When hexagonal YGaO3 (P63cm) is calculated with r2SCAN+rVV10, the shear modulus is 80 GPa and the Young's modulus is 210 GPa.
When MnFeAl (No. 164) (no spin) is calculated with r2SCAN+rVV10, the volume is 11.0 Å³ per atom.
We ran r2SCAN+U on monoclinic CuMnO2 and found that its lowest optical vibration is 120 cm⁻¹.
When Cu2HgSiTe2S2 (No. 5) is calculated with r2SCAN's bands fitted to HSE06's (with spin-orbit coupling), the band gap of the bands used, in HSE06 with spin-orbit coupling is 1.01 eV.
We ran r2SCAN+U on a (0001) slab of MgNi4O8 (No. 166) and found that its ionization energy is 3.96 eV.
When hexagonal Bi2Ge2Te5 (P-3m1) is calculated with r2SCAN+D4, the magnetic moment is 0.00 μB per atom.
When Ta2N (No. 162) is calculated with r2SCAN meta-GGA, the ratio of the second-greatest to the greatest of the three principal plasma energies is 0.63, the share of sunlight that a flat surface absorbs is 47 %, the transmittance of daylight through a film 10 nm thick is 20 %, the plasmonic quality −ε1/ε2 at 633 nm is 0.00, the reflectance at 633 nm is 52 % and the contrast of the reflectance between polarisations at 633 nm is 14 points.
When ZrIrGe (No. 62) is calculated with r2SCAN meta-GGA, the root-mean-square Fermi velocity is 3.08 10⁵ m/s, the plasma frequency along a is 2.58 eV, the plasma frequency along b is 2.73 eV and the plasma frequency along c is 3.43 eV.
When Ba3Al3N5 (No. 2) is calculated with r2SCAN meta-GGA, the Debye mean of the sound speeds is 3.30 km/s, the highest sound speed in any direction is 6.30 km/s, the lowest sound speed in any direction is 1.96 km/s, the acoustic impedance of a polycrystal is 29.4 MRayl and the least lattice thermal conductivity at 300 K by Cahill's model is 0.89 W/(m K).
When a (101) slab of InSbSe3 (No. 11) is calculated with r2SCAN+rVV10, the surface energy is 0.29 J/m².
We ran rev-vdW-DF2 on Bi2SnTe4 (No. 166) and found that its magnetic moment is 0.00 μB per atom.
When CuMg2AlTe4 (I-42m) is calculated with HSE06 hybrid DFT, the theoretical least direct gap is 2.54 eV.
We ran r2SCAN+rVV10 on Zr2CuSb3 (P-4m2) and found that its ratio of the second-greatest to the greatest of the three principal plasma energies is 1, its share of sunlight that a flat surface absorbs is 49 %, its transmittance of daylight through a film 10 nm thick is 31 %, its plasmonic quality −ε1/ε2 at 1064 nm is 0.00, its reflectance at 1064 nm is 56 % and its contrast of the reflectance between polarisations at 1064 nm is 0 points.
When AgCuHgSiS4 (No. 82) is calculated with r2SCAN meta-GGA, the bulk modulus is 72 GPa.
When KSi2O3N (No. 182) is calculated with Boltzmann equation in the hybrid HSE06, the share of the lattice thermal conductivity that is tunnelling between modes at 300 K by the Boltzmann equation in HSE06 is 17.29 %, the ratio of the best direction's lattice thermal conductivity to the worst's at 300 K by the Boltzmann equation in HSE06 is 1.77, the lattice thermal conductivity in its worst direction at 300 K by the Boltzmann equation in HSE06 is 3.62 W/(m K), the mean width of the phonons, as a share of their frequency, in HSE06 at 300 K is 3.2 % and the mean lattice thermal conductivity in HSE06 at 300 K is 4.55 W/(m K).
We ran r2SCAN+U on ilmenite NiTiO3 (R-3) (remark: without LO-TO splitting) and found that its highest zone-center phonon is 706 cm⁻¹. Experimentally, it has a highest zone-centre phonon of 705 cm⁻¹ (powder, Raman spectroscopy).
When spinel CdCr2O4 (No. 227) is calculated with r2SCAN+U, the theoretical least direct gap is 2.61 eV.
When CaMg2F6 (No. 136) is calculated with GW (G0W0@r2SCAN), the theoretical band gap is 11.99 eV.
When Hg2WO4 (No. 15) is calculated with phonons at Γ and the response to a field (r2SCAN+U), the static permittivity, as AMSET was given it is 16.0 and the polar phonon's effective energy is 32 meV.
When Mg2GeO4 (No. 227) (no spin) is calculated with r2SCAN meta-GGA, the density is 4.39 g/cm³ and the cohesive energy is 5.23 eV/atom. Experimentally, Mg2GeO4 (spinel, Fd-3m) has a density of 4.38 g/cm³.
When CrV2Te4 (No. 8) (gap: HSE06, wavelength: 193, period: 100, width: 30, height: 150) is calculated with an index that was given by hand (remark: with an index that was given by hand), the wire-grid extinction ratio at 193 nm is 16.4 dB, the wire-grid transmittance at 193 nm is 28 %, the film's refractive index n at 193 nm is 1.38 and the film's extinction coefficient k at 193 nm is 1.92.
We ran r2SCAN, of the electrons alone, at long wavelengths on phenacite-type Li2MoO4 and found that its birefringence is 0.003 and its refractive index is 1.669.
We ran Boltzmann equation in r2SCAN on Li3LaSb2 (No. 164) and found that its share of the lattice thermal conductivity that is tunnelling between modes at 300 K by the Boltzmann equation in r2SCAN is 3.54 %, its ratio of the lattice thermal conductivity in r2SCAN at 300 K in the best direction to that in the worst is 1.24, its lattice thermal conductivity in r2SCAN at 300 K in the worst direction is 3.19 W/(m K), its mean width of the phonons, as a share of their frequency, in r2SCAN at 300 K is 2.7 % and its mean lattice thermal conductivity at 300 K by the Boltzmann equation in r2SCAN is 3.70 W/(m K).
We ran r2SCAN meta-GGA on La2Al3Sn (Pmm2) and found that its magnetic moment is 0.00 μB per atom.
When Zr3Co4Ge2Si2 (No. 71) is calculated with r2SCAN meta-GGA, the largest atomic moment is 1.07 μB, the magnetisation is 0.00 T, the size of the spin polarisation at Fermi level is 0.00 % and the lead of parallel spins over the best other order is -21 meV per magnetic atom.
We ran r2SCAN+rVV10 with independent particles and HSE06's gap on Ag2ZnSiS4 (Pc) (gap: HSE06, wavelength: 589, thickness: 500) and found that its spread of the onset of absorption between polarisations is 0.11 eV, its absorption coefficient at 589 nm is 0.00 per μm, its limiting solar efficiency of a film 500 nm thick is 2.7 %, its electronic permittivity by independent particles is 5.66 and its Abbe number is 16.3.
When olivine-type Ca2GeO4 is calculated with r2SCAN meta-GGA, the static dielectric constant is 7.8.
When Ca4NdO(BO3)3 (No. 8) is calculated with r2SCAN+rVV10, the density is 3.64 g/cm³ and the energy above competing phases is 5 meV/atom.
When La2Ni2Rh (No. 71) is calculated with r2SCAN meta-GGA, the magnetic moment is 0.00 μB per atom.
We ran r2SCAN meta-GGA on SrSi4O9 (No. 150) and found that its magnetic moment is 0.00 μB per atom.
We ran r2SCAN meta-GGA on a (301) slab of VAu4 (No. 87) and found that its surface energy is 1.24 J/m².
When Ti2CN (No. 166) is calculated with r2SCAN meta-GGA, the resistivity at 300 K of a square wire 8 nm wide in r2SCAN, with any correction for spin-orbit coupling is 24.1 μΩ cm, the Drude lifetime of the electrons at 300 K in r2SCAN, with any correction for spin-orbit coupling is 9.4 fs, the phonon-limited resistivity at 77 K by Ziman's formula in r2SCAN, with any correction for spin-orbit coupling is 0.59 μΩ cm, the plasma energy in r2SCAN, with any correction for spin-orbit coupling is 6.33 eV, the rise of the phonon-limited resistivity with temperature at 300 K in r2SCAN, with any correction for spin-orbit coupling is 0.498 % per K and the ratio of the highest to the lowest resistivity by direction in r2SCAN, with any correction for spin-orbit coupling is 1.06.